First-principles data

La2YLuO6(11-20) slab [P3m1], 7.6 Å thin film by WC (remark: doubtful: it includes the strain energy of another functional's geometry) -> E_surf 1.21 J/m²
SnGeS3Se [C2/m], substitutional As impurity at the S site (AsS) (next to 1 Ge and 2 Sn), sublattice concentration 1/12 by LDA -> substitutional energy 1.58 eV
Zn2TiO4 [P4122], Al substituting for Zn (4-fold site), 1 in 8 by HSE06 -> calculated maximum gap around the Fermi energy 2.907 eV, calculated electronic gap between occupied and empty levels 0.949 eV; vs measured: undoped Zn2TiO4 (cubic inverse spinel, Fd-3m): optical gap = 3.56 eV (direct Tauc plot, phase assigned within multiphase powder, diffuse reflectance Tauc plot)
ordered Zr0.5Hf0.5O2 [I-4m2] by HSE06@PBE -> calculated maximum gap around the Fermi energy 5.967 eV, calculated electronic gap between occupied and empty levels 5.967 eV
yttrium tantalate (YTaO4) [P21] by MACE-MPA-0+D3(BJ) (machine-learned potential) -> mean atomic volume 12.0 Å3/atom; vs measured: YTaO4 (P2/c): volume = 12.22 Å³/atom (diffraction)
PbSnSe2(100) slab [P4/nmm], 6.5 Å thin film by PBE0@PBE -> E_vac − E_CBM 3.59 eV
Fe5CoNi2(010) slab [Cmm2], 7.7 Å thin film by vdW-DF-cx (remark: doubtful: it includes the strain energy of another functional's geometry) -> E_surf 2.97 J/m²
ordered W0.5Mo0.5S2 [R3m] by PBE+D3(BJ) -> lattice parameter a 3.155 Å, cell length c 36.06 Å
HfSiC2 [R3m], neutral C interstitial, under +2.25% of biaxial strain in the (0001) plane (on the ordered crystal's own axes), 28-atom cell, from the pure elements by revPBE (remark: doubtful: it includes the strain energy of another functional's geometry) -> E_form 1.53 eV
Mg2Zn(001) slab [C2/m], 14.2 Å thin film by PBEsol -> nearest-neighbor distance averaged over all atoms 2.749 Å, distance between the top and bottom atomic planes of the slab 12.63 Å, shortest nearest-neighbor distance 2.586 Å
Pt4Ni3PdSi8 [Pm] by PBEsol -> formation energy from the elements -0.67 eV atom⁻¹
La2O3 [P6/mmm], N substituting for O, under +2% of biaxial strain in the (0001) plane, 1 in 18 by PBEsol (remark: doubtful) -> maximum spin magnetic moment on a single atom 0.267 μ_B
ordered GeSe0.5S0.5, 2D sheet by SCAN (remark: doubtful: it includes the strain energy of another functional's geometry) -> ΔE_mix vs. isostructural 2D GeSe and 2D GeS 3.200 meV/atom
HfTi2N3(10-10) slab [P-3m1], 7.9 Å thin film by BLYP -> electron work function 3.36 eV
cadmium pyrovanadate (Cd2V2O7) [C2/m], (110) slab, 5.5 Å thin film by PBE -> nearest-neighbor distance averaged over all atoms 1.808 Å, distance between the top and bottom atomic planes of the slab 4.386 Å, shortest nearest-neighbor distance 1.702 Å
MgCdCl2Br2 [Cm], 2D sheet, 1 ML by HSE06 -> E_vac − E_CBM 3.20 eV
LuScTa2O8 [P2], substitutional Ir impurity at the Ta site (IrTa) (site 1 of 2), sublattice concentration 1/4 by r2SCAN (remark: doubtful: it includes the strain energy of another functional's geometry) -> substitutional energy 9.33 eV
HgMg3S2Te2(11-20) slab [P3m1], 4.3 Å thin film by PBEsol -> ionization potential (IP) 5.89 eV
ordered Sn0.5Ge0.5O2(001) slab [P21/c], 9.8 Å thin film by rigid-ion Morse (force field) -> E_surf 2.06 J/m²
ZrSnS4 [P2/m], 2D sheet, 1 ML by r2SCAN -> calculated E_g^dir 1.263 eV
Ag2GaAlSe4 [I-4], neutral vacancy on the Al sublattice (VAl), 32 atoms per supercell by PBEsol (remark: doubtful) -> mean outward displacement of first-shell atoms from the defect site -0.247 Å, maximum displacement of a host atom from its unrelaxed position 0.375 Å
hexagonal molybdenum phosphide(11-20) slab, 9.6 Å thin film by PBEsol -> E_surf 2.73 J/m²
CdZrCSe(11-20) slab [P3m1], 4.0 Å thin film by r2SCAN (remark: doubtful: it includes the strain energy of another functional's geometry) -> E_surf 0.62 J/m²
CsCl-type LaZn [Pm-3m] by PET-OMat-S (machine-learned potential) -> mean atomic volume 26.6 Å3/atom; vs measured: volume = 26.37 Å³/atom (diffraction)